First-principles data

Within PET-OMat-S (machine-learned potential), CsRbSnI6 [F-43m] is found to have a GH of 3.96 GPa, a VRH-averaged elastic modulus E of 10.44 GPa, an ω_max(Γ) of the simulation cell of 149.9 cm^-1 and a νH of 0.319.

Within SevenNet-0 (machine-learned potential), trigonal Cd3MgZn2S4Se2 [P3m1, No. 156] is found to have a C44 of 13.29 GPa, an ω_max(Γ) of the simulation cell of 292.6 cm^-1 and an energy relative to the composition-weighted average of Cd3Zn3S4Se2 and Cd3Mg3S4Se2 in their P3m1 forms of 12.43 meV per atom.

A sheet of rhombohedral ordered AlTe0.5Se0.5 [R3m, No. 160] (3 monolayers) was studied in r2SCAN+rVV10, where its theoretical band gap equals 1.47 eV.

A (11-20)-oriented surface of hexagonal iron monotelluride (8.0 Å thick film) was studied in PBEsol, where its avg. NN distance rNN equals 2.501 Å, its distance between the top and bottom atomic planes of the slab equals 6.232 Å and its minimum interatomic distance equals 2.485 Å.

Within PBEsol, RuCoNiCu [I-4m2] is found to have an average DOS within approximately ±0.2 eV of the Fermi level of 1.390 states/eV per atom and an average band velocity magnitude at EF of 2.079 10⁵ m/s.

Within LDA, a (11-20)-oriented surface of trigonal ScCoTeSe [P3m1, No. 156] (5.5 Å thick film) is found to have an avg. NN distance rNN of 2.407 Å, a distance between the top and bottom atomic planes of the slab of 3.966 Å and a minimum interatomic distance of 2.234 Å.

α-PbO2-type germanium oxide was studied in rigid-ion Morse (force field), where its average volume per atom equals 9.3 A^3/atom. In the lab, GeO2 (P42/mnm) shows a volume of 9.26 Å³/atom (diffraction).

A (110)-oriented surface of orthorhombic MnCo2Au [Pmm2, No. 25] (8.6 Å thick film) was studied in PBE, where its WF equals 4.62 eV.